Within DFT (r2SCAN), Ag2CdSiTe2Se2 [P1] is found to have an E_f of -0.33 eV per atom.

Within DFT (r2SCAN), Er2Rh3Si [#166] is found to have an E_f of -1.07 eV per atom.

Within r²SCAN+rVV10, TlGaSe2 [I4/mcm] is found to have an E_f of -0.67 eV per atom.

Within r²SCAN+U, Cu3NiO(PO4)2 [P21/c] is found to have an E_f of -1.71 eV per atom.

When Cr23C6 (Fm-3m) is measured, the formation enthalpy is -87.2 kcal/mol (298 K). Within DFT (r2SCAN), Cr23C6 [#225] is found to have an E_f of 0.09 eV per atom.

Within vdW-DF-cx, Ta3NbSe2 [#99] is found to have an E_f of -0.51 eV per atom.

HfZrTi2Sb2 [#107] was studied in DFT (r2SCAN), where its E_f equals -0.66 eV per atom.

Measurements on CaMnO3 (Pnma) find a formation enthalpy of -2.566 eV/atom (powder). CaMnO3 [#62] was studied in DFT (r2SCAN), where its E_f equals -2.63 eV per atom.